Simulation summary

According to DFT (PBE), nickel has a bulk modulus of 197 GPa. As measured, it has a bulk modulus of 180 GPa (fcc, approximate value).
At the DFT (r2SCAN) level, RhPt₂Ni (#156) (on the lattice of CoPt2Ni) shows a magnetic moment of 0.66 μB/atom.
At the MACE-MPA-0+D3(BJ) (machine-learned potential) level, Sc₃In₂AlN₆ (#12) (-0.8% biaxial strain in the (001) plane) shows an energy relative to the unstrained cell of 1.768 meV/atom and a mean in-plane stress, positive in tension of -3.208 GPa.
At the DFT (r2SCAN) level, ordered Mg₀.₁Cd₀.₁Zn₀.₈Se (#156) shows a formation energy of -0.88 eV/atom.
At the SevenNet-l3i5 (machine-learned potential) level, ordered Sn₁.₅Ge₁.₅As₄ (#146) shows a lowest optical phonon at the zone centre (negative if imaginary) of 21.67 cm⁻¹.
According to DFT (PBE), Ta4VC5 (I4/mmm) (+3% uniaxial strain along [100], other dimensions held) has a computed band gap of 0.00 eV.
According to DFT (PBE), Sc6Y2CN (Fm-3m) (on the lattice of Sc6In2CN) has a density of states within about 0.2 eV of the Fermi level of 1.507 states/eV per atom.
At the DFT (r2SCAN) level, aluminum tantalate (#115) shows a volume of 9.8 Å³/atom. When AlTaO4 (C2/m) is measured, the volume is 11.73 Å³/atom (diffraction).
At the DFT (PBEsol) level, PbCdSn₂S₄ (#12) (-0.75% biaxial strain in the (100) plane) shows an energy relative to the unstrained cell of 0.706 meV/atom and a mean in-plane stress, positive in tension of -0.582 GPa.
At the PBE+D3(BJ) level, CuSn₃O₄ (#42) shows a magnetic moment of 0.00 μB/atom.
According to GFN1-xTB (tight binding), W4S7Se (P3m1) (+5.4% shear strain between [1-100] and [0001]) (remark: doubtful: this method may have relaxed the cell to another structure than the given one) has a computed band gap of 1.22 eV.
According to B3LYP, wurtzite GaP (P63mc) has a computed smallest direct gap of 2.583 eV. In experiments on GaP (P63mc), the band gap is 2.19 eV (nanostructure, film, 10 K, photoluminescence excitation).
According to DFT (PBEsol), a 2D sheet of niobium dioxide (+1.6% uniaxial strain along a shortest lattice vector) (remark: doubtful: the cells may differ in a second way, such as a distortion that only some of them made, so their differences needn't come from the stated change) has a density of states within about 0.2 eV of the Fermi level of 0.659 states/eV per atom, an energy relative to the unstrained cell of 1.087 meV/atom and a uniaxial stress, positive in tension of 2.098 N/m.
According to GFN1-xTB (tight binding), ordered In₀.₅Al₀.₅P (#115) (+2.4% uniaxial strain along [001], other dimensions held) has an energy relative to the unstrained cell of 3.810 meV/atom and a uniaxial stress, positive in tension of 2.118 GPa.
At the DFT (PBEsol) level, yttrium orthoaluminate (#167) (started as R-3c) shows a formation energy of -3.39 eV/atom. Experimentally, YAlO3 (perovskite, Pnma) has a formation enthalpy of -1813.4 kJ/mol (298 K).
At the DFT (r2SCAN) level, karrooite (magnesium dititanate) (-1% biaxial strain in the (100) plane) (remark: doubtful) shows a hole mass (harmonic mean over directions) of 1.041 m_e.